Computed values

* gallium(III) antimonide, +2% biaxial strain in the (001) plane, other dimensions held: PBEsol min. optical phonon freq. at Γ (imag. as negative) 210.9 1/cm
* rhombohedral W6Mo (R-3, no. 148), +3% biaxial strain in the (0001) plane: GFN1-xTB (tight binding) atomic volume 18 Å^3/atom
* rhombohedral ZnSnS3 (R3c, no. 161): PBE+D3 (remark: doubtful: it includes the strain energy of another functional's geometry) energy difference ΔE with respect to the P3m1 phase 9.76 meV per atom
* α-aluminium oxide, at 9 GPa: PBEsol (V − V0)/V0 -3.377 %
* monoclinic TaPtTe4 (P2/m, no. 10): PBE+D3(BJ) average of the 3 shortest interatomic distances from the Te site 2.754 Å
* BaFe2ZrO6 (R3): PBEsol atomic volume 12 Å^3/atom
* wurtzite boron monoarsenide: HSE06+D3(BJ) calculated minimum direct band gap 2.906 eV [measured: BAs (zinc blende, F-43m): smallest direct gap = 4.12 eV (300 K, spectroscopic ellipsometry)]
* orthorhombic Ta3TiC4 (Pmmm, no. 47), +3% uniaxial strain along [010]: PBE strain energy 18.53 meV per atom, tension-positive uniaxial stress 17.40 GPa